Computed values

1. Zn$_2$CdO$_3$ in Cmc2$_1$, no. 36: SevenNet-l3i5 (machine-learned potential) atomic volume 14 Å^3/atom
2. InAl$_2$PSb$_2$ in P3m1, no. 156: DFT (LDA) atomic volume 27 Å^3/atom
3. CdTe in P4$_2$/mnm, no. 136: Stillinger-Weber (force field) atomic volume 37 Å^3/atom [observed: CdTe (F-43m): volume = 34.01 Å³/atom (diffraction)]
4. Nb3W2Mo4 in P-3m1: DFT-PBEsol atomic volume 16 Å^3/atom
5. La$_2$Ni$_2$In in P4/mbm, no. 127: DFT-r2SCAN atomic volume 22 Å^3/atom
6. Al$_3$As$_2$Sb in Pmn2$_1$, no. 31: PET-OMAD-S+D3(BJ) (machine-learned potential) atomic volume 24 Å^3/atom
7. Ag5Au3CuSn2 in Cm: DFT-r2SCAN atomic volume 19 Å^3/atom
8. Hf2PdCu2 in P4/mbm: DFT-r2SCAN atomic volume 16 Å^3/atom
9. Ca2RuH6 in Fm-3m: DFT-r2SCAN atomic volume 10 Å^3/atom
10. K$_2$AcBiTe$_4$ in P2/m, no. 10: DFT-HSE06 atomic volume 40 Å^3/atom
11. CuAg$_3$Ge$_4$P$_4$S$_4$ in R3m, no. 160: PET-MAD-S 1.6 (machine-learned potential) atomic volume 21 Å^3/atom
12. La$_3$AlTl$_3$Sn$_2$ in Cm, no. 8: SevenNet-0 (machine-learned potential) atomic volume 30 Å^3/atom
13. trigonal Li$_2$ZrF$_6$: PET-MAD-S 1.6 (machine-learned potential) atomic volume 11 Å^3/atom [observed: volume = 11.12 Å³/atom (diffraction)]
14. AlB2-type WB2 in P6/mmm: MACE-MPA-0 (machine-learned potential) atomic volume 9 Å^3/atom [observed: volume = 8.03 Å³/atom (diffraction)]
15. Cu$_2$PbTe$_3$ in Cm, no. 8: DFT-r2SCAN atomic volume 30 Å^3/atom
16. Cd$_2$HgS$_3$ in Cmc2$_1$, no. 36: SevenNet-0+D3(BJ) (machine-learned potential) atomic volume 26 Å^3/atom
17. WRh$_2$Cu in I4/mmm, no. 139: DFT-PBEsol atomic volume 13 Å^3/atom
18. Zr2N in P-3m1: DFT-PBEsol atomic volume 16 Å^3/atom
19. ScTlGeBr6 in P312: DFT-HSE06 atomic volume 36 Å^3/atom
20. YScIrNi in F-43m: MACE-MPA-0 (machine-learned potential) atomic volume 18 Å^3/atom
21. ZnCdHg3STe4 in Cm: PET-OMat-S (machine-learned potential) atomic volume 33 Å^3/atom
22. Zr$_3$TeSe$_2$ in R32, no. 155: DFT-r2SCAN atomic volume 22 Å^3/atom
23. NbTeSe in Cm, no. 8: HSE06+D3(BJ) (remark: doubtful: this method may have relaxed the cell to another structure than the given one) atomic volume 23 Å^3/atom
24. MoTe$_2$ in P$\bar{6}$m2, no. 187: rVV10 atomic volume 29 Å^3/atom [observed: MoTe2 (P63/mmc): volume = 24.96 Å³/atom (diffraction)]